DFT results

Q: What does PET-OMAD-S (machine-learned potential) give for Mo6NiRh (space group Pm-3) (+2% biaxial strain in the (110) plane, other dimensions held)?
A: The elastic strain energy is 19.53 meV/atom and the mean biaxial stress (tension positive) is 10.31 GPa.

Q: What does HSE06@PBE give for Ga2Al2SbAs3 (space group Cm)?
A: The computed direct gap Eg,dir is 1.201 eV.

Task: estimate the PBE+D3 result for BaAu2 (space group P6/mmm, #191).
Answer: average band velocity magnitude at EF 7.070 10⁵ m/s

Task: estimate the MACE-MPA-0+D3(BJ) (machine-learned potential) result for cubic PbTiO3 (space group Pm-3m, #221) (initial space group: Pm-3m).
Answer: formation energy per atom -2.50 eV per atom
Measurements on PbTiO3 (macedonite, P4mm) find a formation enthalpy of -1198.7 kJ/mol (298.15 K).

Q: What does DFT (PBEsol) give for SiSn (space group Fm-3m)?
A: The cell volume per atom is 21.8 A^3/atom.

Task: estimate the SevenNet-l3i5 (machine-learned potential) result for CuBiCl4 (space group Cmmm, #65).
Answer: cell volume per atom 27.6 A^3/atom

Task: estimate the DFT (PBE) result for FePtNi (space group I4mm, #107) (cell parameters taken from FeCoNi).
Answer: computed band gap Eg 0.00 eV

Q: What does SevenNet-0 (machine-learned potential) give for Mg4ZnO5 (space group R-3m, #166) (uniaxial strain ∥ [0001]: -1.5%)?
A: The elastic strain energy is 1.630 meV/atom and the uniaxial stress σ (positive in tension) is -3.552 GPa.

Task: estimate the MACE-MPA-0 (machine-learned potential) result for LiBaLaHf3O9 (space group P3m1, #156).
Answer: cell volume per atom 14.3 A^3/atom

Task: estimate the DFT-LDA result for W2Si3Ge (space group Amm2) (+2.4% biaxial strain in the (001) plane, other dimensions held).
Answer: electronic density of states near the Fermi level (within about 0.2 eV) 0.127 states/eV per atom

Task: estimate the DFT (PBEsol) result for NiCu (space group P-6m2, #187) (-2% equibiaxial strain in (0001)) (remark: doubtful).
Answer: out-of-plane strain normal to (0001) 1.325 %

Task: estimate the SevenNet-0 (machine-learned potential) result for GaAlN2 (space group P3m1, #156).
Answer: cell volume per atom 11.2 A^3/atom

Task: estimate the SCAN result for Ta (space group Im-3m, #229).
Answer: cell volume per atom 17.6 A^3/atom
Experiment gives it a volume of 18.06 Å³/atom (diffraction).

Task: estimate the DFT-LDA result for a two-dimensional (2D) nanosheet of InS (cell parameters taken from InSe).
Answer: conduction band minimum below the vacuum level 5.09 eV

Q: What does DFT (PBEsol) give for CdHgAsI (space group R3m) (+1.5% biaxial strain in the (11-20) plane)?
A: The elastic strain energy is 1.858 meV/atom and the mean biaxial stress (tension positive) is 0.635 GPa.

Q: What does PET-OMat-S (machine-learned potential) give for IrPdSi2 (space group Pmm2) (remark: doubtful: it relaxed to a cell whose proportions differ from the given one's by over 8%; without LO-TO splitting)?
A: The highest phonon wavenumber at q = 0 (without LO–TO splitting) is 369 cm-1.

Q: What does optB88-vdW give for NbWS3Se (space group P3m1, #156) (-0.8% equibiaxial strain in (0001))?
A: The computed band gap Eg is 0.00 eV.

Q: What does revPBE give for Ba2HfPbO6 (space group P4/mmm, #123) (remark: doubtful)?
A: The hole eff. mass (directional harmonic avg.) is 1.488 m_0.

Q: What does DFT (PBE) give for monoclinic Cr3Te4 (spin-restricted) (remark: doubtful: it includes the strain energy of another functional's geometry)?
A: The energy relative to the FM-initialized state is 1115 meV per Cr atom.

Q: What does RPBE give for PbAs2O6 (space group P-31m, #162)?
A: The cell volume per atom is 13.9 A^3/atom.

Q: What does TPSS give for Ti2SiGeO8 (space group Immm, #71) (+1% equibiaxial strain in (001))?
A: The computed band gap Eg is 1.26 eV.

Task: estimate the DFT (PBEsol) result for CuVOTe (space group P4/nmm) (+1% biaxial strain in the (001) plane, other dimensions held).
Answer: average nearest-neighbor distance ⟨dNN⟩ 2.317 Å, minimum distance from Te to its nearest neighbors 2.653 Å and maximum distance from Te to its first-shell neighbors 2.653 Å

Q: What does DFT (r2SCAN) give for Sr2CuCrF9 (space group P21)?
A: The net magnetization is 0.15 Bohr magnetons per atom.

Task: estimate the SevenNet-l3i5 (machine-learned potential) result for LuYZrTa (space group Pmm2) (at 8 GPa).
Answer: cell volume per atom 22.8 A^3/atom

Q: What does DFT (PBE) give for diamond cubic Si (space group Fd-3m, #227)?
A: The computed band gap Eg is 0.61 eV.
In experiments on it, the band gap is 1.12 eV (cubic, 298 K).

Q: What does SevenNet-l3i5 (machine-learned potential) give for Pd3Ge (space group Pm-3m)?
A: The cell volume per atom is 15.3 A^3/atom.

Q: What does DFT (PBE) give for a two-dimensional (2D) nanosheet of ZrSn2S6?
A: The E_vac − E_VBM is 6.66 eV.

Task: estimate the GFN1-xTB (tight binding) result for Ge7C (space group P-43m, #215) (remark: without LO-TO splitting).
Answer: highest phonon wavenumber at q = 0 (without LO–TO splitting) 311 cm-1

Task: estimate the DFT (PBE) result for GeSi5N8 (space group Pm, #6) (-4.5% equibiaxial strain in (001)).
Answer: mean biaxial stress (tension positive) -21.73 GPa

Q: What does PET-OMat-S (machine-learned potential) give for BeZn3Hg3S7 (space group R3m, #160)?
A: The Voigt–Reuss–Hill shear modulus is 23.36 GPa, the isotropic Young's modulus in the Voigt–Reuss–Hill (VRH) scheme is 61.97 GPa, the elastic stiffness constant C11 is 85.46 GPa, the elastic stiffness constant C12 is 40.61 GPa, the elastic stiffness constant C13 is 41.50 GPa and the elastic stiffness constant C33 is 125.2 GPa.

Task: estimate the MS2 result for B1 ScN.
Answer: computed direct gap Eg,dir 1.266 eV
When it is measured, the smallest direct gap is 2.1 eV (rock-salt).

Task: estimate the LDA+SOC result for W (space group Im-3m).
Answer: electronic density of states near the Fermi level (within about 0.2 eV) 0.446 states/eV per atom and average band velocity magnitude at EF 7.967 10⁵ m/s